Formula, Symmetry, Functional, Mean atomic volume [Å3/atom], observed
Pd8Sb2Se, C2/m, r²SCAN, 17, -
TaPd5As, P4/mmm, r²SCAN, 16, -
La3Au3In8, C2/m, r²SCAN, 25, -
AlPS4, P-1, r²SCAN+rVV10, 22, AlPS4 (P222): volume 23.99 Å³/atom (diffraction)
YCoGa2, Cmmm, r²SCAN, 18, -
ScHfNi, Pnma, r²SCAN, 18, -
CaRh2Ga2, I4/mmm, r²SCAN, 18, -
Y2Sn3Sb, I41/amd, r²SCAN, 27, -
KLi2Sb3S6, C2/m, r²SCAN, 23, -
LiSc(CO3)2, R-3, r²SCAN, 10, -
BiRuSe, P21/c, r²SCAN, 21, -
SrPdPt2Si2, P-3m1, r²SCAN, 19, -